Computed values

With r2SCAN, we obtain for orthorhombic GdUSe₄ [No. 44] a volume of 25.1 Å³ per atom.
Calculations on orthorhombic Mn₅Ga₃ [No. 65] with r2SCAN yield a volume of 14.2 Å³ per atom.
Calculations on fluorite-type niobium dihydride with r2SCAN yield a volume of 7.8 Å³ per atom. Measurements on it find a volume of 7.92 Å³/atom (diffraction).
With HSE06, we obtain for Föppl-structure lithium peroxide a volume of 8.0 Å³ per atom. In the lab, it shows a volume of 8.37 Å³/atom (diffraction).
Calculations on Cs2MoF6 [P-3m1] with r²SCAN+U yield a volume of 19.0 Å³ per atom.
Calculations on tetragonal Cd₂GeSiP₄ [No. 82] with r2SCAN yield a volume of 21.8 Å³ per atom.
Calculations on cubic ZrFe₄Al [No. 216] with r2SCAN yield a volume of 13.6 Å³ per atom.
With r2SCAN, we obtain for orthorhombic NaInO [No. 63] a volume of 17.1 Å³ per atom.
Calculations on orthorhombic LiCaN [No. 62] with r²SCAN+rVV10 yield a volume of 14.0 Å³ per atom.
With r²SCAN+rVV10, we obtain for orthorhombic Sc₂TeS₂ [No. 71] a volume of 24.8 Å³ per atom.
Calculations on monoclinic BaHg₈ [No. 12] with r2SCAN yield a volume of 28.4 Å³ per atom.
With r2SCAN, we obtain for hexagonal NiAuSn [No. 194] a volume of 17.1 Å³ per atom.
With r²SCAN+U, we obtain for rhombohedral GdCuO₃ [No. 167] a volume of 10.9 Å³ per atom.
Calculations on triclinic Co₉FeO₂₀ [No. 2] with r²SCAN+U+rVV10 yield a volume of 10.0 Å³ per atom.
With r²SCAN+U, we obtain for Mg2Mn3O8 [P63mc] a volume of 10.2 Å³ per atom.
With r2SCAN, we obtain for cubic NaCaNiH₆ [No. 216] a volume of 9.3 Å³ per atom.
Calculations on orthorhombic Cs₄Ni₃F₁₀ [No. 64] with r²SCAN+U yield a volume of 17.9 Å³ per atom. In experiments on it, the volume is 18.05 Å³/atom (293 K, diffraction).
With HSE06, we obtain for orthorhombic MgFeTi₄O₁₀ [No. 38] a volume of 11.4 Å³ per atom.
Calculations on CuAlGeTe4 [I-4] with r2SCAN yield a volume of 29.7 Å³ per atom.
Calculations on Mg3N2 [Pn-3m] with r2SCAN yield a volume of 12.5 Å³ per atom.
With r2SCAN, we obtain for FeAl2Si2 [C2/m] a volume of 13.9 Å³ per atom.
Calculations on orthorhombic CuCdAlS₃ [No. 20] with r2SCAN yield a volume of 20.5 Å³ per atom.
With r2SCAN, we obtain for hexagonal ScRh₃B₂ [No. 191] a volume of 12.5 Å³ per atom.
With r2SCAN, we obtain for triclinic Ca₂(Se₂O₅)(SeO₃) [No. 2] a volume of 15.1 Å³ per atom.
With r2SCAN, we obtain for monoclinic GeSiON₂ [No. 8] a volume of 12.7 Å³ per atom.
With HSE06+D3, we obtain for stannite Cu₂CdSiTe₄ a volume of 26.8 Å³ per atom.
With r2SCAN, we obtain for trigonal ZrTa₂C₃ [No. 164] a volume of 11.7 Å³ per atom.
With r2SCAN, we obtain for rhombohedral Sr₄IrO₆ [No. 167] a volume of 14.8 Å³ per atom. In experiments on it, the volume is 14.79 Å³/atom (diffraction).
With r²SCAN+rVV10, we obtain for trigonal NaSnSbTe₃ [No. 156] a volume of 31.5 Å³ per atom.
With r2SCAN, we obtain for tetragonal CuPN₂ [No. 122] a volume of 9.6 Å³ per atom.
Calculations on orthorhombic Li₃FeIn₂O₆ [No. 70] with HSE06 yield a volume of 10.3 Å³ per atom.
With r2SCAN, we obtain for cubic dipotassium sodium hexafluoroaluminate [No. 225] a volume of 13.2 Å³ per atom. When it is measured, the volume is 13.36 Å³/atom (diffraction).